Simulation summary

When tetragonal TaVPt2Al2 (P-4m2) is calculated with vdW-DF-C09, the softest optical mode frequency at q = 0 (negative if unstable) is 114.5 cm-1.

We ran r2SCAN+D4 on trigonal MgCd2S3 (P-3m1) and found that its volume per atom is 19.2 Å3/atom.

We ran HSE06 hybrid DFT on Nb2Sn (Cmmm) (on the lattice of Hf2Sn) and found that its calculated VBM–CBM gap is 0.00 eV.

We ran TM on rhombohedral NaDyS2 (R-3m) and found that its DOS within ~0.2 eV of EF is 1.580 states/eV per atom, its average electron speed at the Fermi level is 0.532 10⁵ m/s, its near-EF spin polarization is -99.40 % and its maximum atom-resolved spin moment is 4.706 μB.

We ran M11-L on monoclinic As4Se5 (P21/m) (pressure: 6 GPa) and found that its calculated VBM–CBM gap is 1.12 eV.

When Ba2Zn3 (R-3m) is calculated with HSE06 hybrid DFT (remark: without LO-TO splitting), the maximum zone-center phonon frequency (no LO-TO splitting) is 125 cm-1.

When BaPdIn (P-6m2) is calculated with HSE06 hybrid DFT, the DOS within ~0.2 eV of EF is 0.721 states/eV per atom, the average electron speed at the Fermi level is 5.067 10⁵ m/s, the elastic tensor component C11 is 58.70 GPa, the elastic tensor component C12 is 64.93 GPa, the elastic tensor component C13 is 25.66 GPa and the elastic tensor component C33 is 40.94 GPa.

We ran DFT-LDA on cubic PbSe2 (Pa-3) ((111)-plane biaxial strain: +2.4%) and found that its volume per atom is 29.1 Å3/atom.

When orthorhombic WCu (Pmmn) is calculated with r2SCAN meta-GGA, the DOS within ~0.2 eV of EF is 0.411 states/eV per atom, the average electron speed at the Fermi level is 5.435 10⁵ m/s, the isotropically averaged Drude plasma energy is 5.397 eV and the direction-averaged ρλ is 10.79 10⁻¹⁶ Ω m².

We ran r2SCAN+SOC on PbGe5Si2 (Pmm2) and found that its DOS within ~0.4 eV of EF is 0.041 states/eV per atom.

We ran r2SCAN+D3(BJ) on β-TiBr3 (P63/mcm) (pressure: 3 GPa) and found that its volume per atom is 24.7 Å3/atom. Experiment gives TiBr3 (R-3) at ambient pressure a volume of 28.21 Å³/atom (diffraction).

We ran PET-OMat-S (machine-learned potential) on Mg2PbSe4 (I-42m) and found that its VRH shear modulus G is 10.90 GPa, its Young's modulus (Voigt–Reuss–Hill average) is 27.64 GPa, its elastic tensor component C11 is 26.70 GPa, its elastic tensor component C12 is 12.01 GPa, its elastic tensor component C13 is 18.24 GPa and its elastic tensor component C33 is 33.88 GPa.

We ran r2SCAN meta-GGA on rhombohedral ordered AlP0.2Sb0.8 (R3m) (pressure: 4.5 GPa) and found that its volume per atom is 25.9 Å3/atom.

When monoclinic As3PS6 (Pm) is calculated with DFT-LDA, the hole eff. mass (directional harmonic avg.) is 0.535 mₑ.

When GeSi3 (P-4m2) (+0.75% biaxial strain in the (001) plane) is calculated with optPBE-vdW, the calculated VBM–CBM gap is 0.55 eV.

When orthorhombic ordered In0.75Ga0.25P0.5As0.5 (Amm2) is calculated with HSE06 hybrid DFT, the calculated direct band gap is 0.779 eV.